First-principles data

Calculations on TaScS2 (No. 187) with DFT (PBEsol) yield an atomic volume of 19.3 Å³/atom.

Experimentally, WS2 (P63/mmc) has a highest zone-centre phonon of 438 cm⁻¹ (at 300 K, by infrared reflectance, on a pressed pellet). Calculations on WS2 (No. 194) (-1% uniaxial strain along [11-20]) with DFT-LDA (remark: without LO-TO splitting) yield a highest-frequency Γ mode without LO–TO splitting of 445 cm⁻¹.

With DFT (PBEsol), we obtain for TaTiV2O8 (Cm) a magnetization M of 0.25 Bohr magnetons per atom.

Measurements on C (Fd-3m) find a band gap of 5.5 eV (diamond, 298 K). Calculations on diamond (C) with DFT (PBEsol) yield a calculated band gap of 4.00 eV.

With DFT-LDA, we obtain for FeCoNi (No. 44) (+3% uniaxial strain along [010]) a largest Co–ligand distance in the first coordination shell of 2.467 Å and an average Poisson strain of -1.022 %.

With DFT (PBEsol), we obtain for NbFeCo3Cu3 (No. 115) a DOS within ~0.2 eV of EF of 0.601 states/eV per atom, a spin polarization near the Fermi level of -64.09 % and a largest local magnetic moment (spin contribution) of 2.819 μ_B.

With DFT (PBE), we obtain for SrCaMn2O5 (No. 47) a magnetization M of 0.76 Bohr magnetons per atom.

Calculations on La2YAl3O9 (Cmmm) (at 3 GPa) with DFT (PBEsol) yield a lattice parameter a of 5.269 Å, a b-axis length of 15.79 Å, a c lattice constant of 3.722 Å, a crystal density of 6.346 g/cm3 and a nearest-neighbor distance averaged over all atoms of 2.007 Å.

With DFT-LDA, we obtain for Co3Ga2Sn2 (No. 8) a DOS within ~0.2 eV of EF of 0.960 states/eV per atom, a spin polarization near the Fermi level of -27.54 % and a largest local magnetic moment (spin contribution) of 0.714 μ_B.

With rVV10, we obtain for HfSnS2Se2 (No. 156) (-2.25% uniaxial strain along [11-20], other dimensions held) an E_strain of 4.706 meV per atom and a stress along the uniaxial loading direction (positive for tension) of -2.751 GPa.

Experimentally, unstrained MnPtSn (F-43m) has a saturation moment per atom of 1.17 μB (ground state). With WC, we obtain for half-Heusler MnPtSn (F-43m) (+2% biaxial strain in the (111) plane) a magnetization M of 1.20 Bohr magnetons per atom.

Calculations on K4CrPtF12 (No. 166) (+1% biaxial strain in the (0001) plane) with HSEsol yield a magnetization M of 0.11 Bohr magnetons per atom.

Calculations on a 2D form of CuTe with DFT (PBE) yield a lattice parameter a of 3.245 Å, a b-axis length of 4.054 Å, a nearest-neighbor distance averaged over all atoms of 2.611 Å, a thickness between the outermost atoms of 3.841 Å, a shortest center-to-vertex distance in the Te coordination polyhedron of 2.611 Å and a largest Te–ligand distance in the first coordination shell of 2.729 Å.

Calculations on GeSn5N8 (No. 6) with HSE06@PBE yield a calculated smallest direct gap of 1.178 eV.

With rev-vdW-DF2, we obtain for MoSeTe (No. 187) (-3% biaxial strain in the (0001) plane) a calculated band gap of 0.26 eV.

With PET-OMAD-S (machine-learned potential), we obtain for zinc-blende CuBr (+2% uniaxial strain along [111]) a lowest zone-centre optic mode frequency (negative when imaginary) of 137.7 cm⁻¹.

With DFT (PBEsol), we obtain for InScZnO4 (No. 160) (-2% uniaxial strain along [11-20]) a calculated smallest direct gap of 1.778 eV.

As measured, PbS (galena, Fm-3m) at ambient pressure has a band gap of 0.4 eV. With DFT (PBEsol), we obtain for galena (PbS) (Fm-3m) (at 2 GPa) (remark: doubtful: the gap is so narrow that the bands may be crossed or inverted) a calculated band gap of 0.07 eV.

With MACE-MPA-0 (machine-learned potential), we obtain for AlGa3N2Sb2 (No. 8) a lowest zone-centre optic mode frequency (negative when imaginary) of 26.98 cm⁻¹.

Calculations on ferruccite (NaBF4) (Cmcm) (+0.5% biaxial strain in the (100) plane) with RPBE yield a calculated band gap of 7.86 eV.

When unstrained SiO2 (P6222) is measured, the volume is 13.23 Å³/atom (diffraction). Calculations on SiO2 (P6222) (+3% uniaxial strain along [1-100]) with non-SCC DFTB (tight binding) yield an atomic volume of 13.1 Å³/atom.

With DFT (PBEsol), we obtain for Nb2S5 (No. 139) a lattice parameter a of 6.426 Å, a c lattice constant of 11.39 Å, a crystal density of 2.445 g/cm3, a nearest-neighbor distance averaged over all atoms of 2.312 Å, a shortest center-to-vertex distance in the S coordination polyhedron of 2.268 Å and a largest S–ligand distance in the first coordination shell of 2.344 Å.

Calculations on Pt2PdNiSi4 (No. 6) (+3.6% shear strain between [100] and [010]) with DFT-LDA yield a DOS within ~0.2 eV of EF of 0.261 states/eV per atom.

Calculations on Al4PAs3 (Amm2) with GW (G0W0@PBEsol) yield a calculated band gap of 1.90 eV.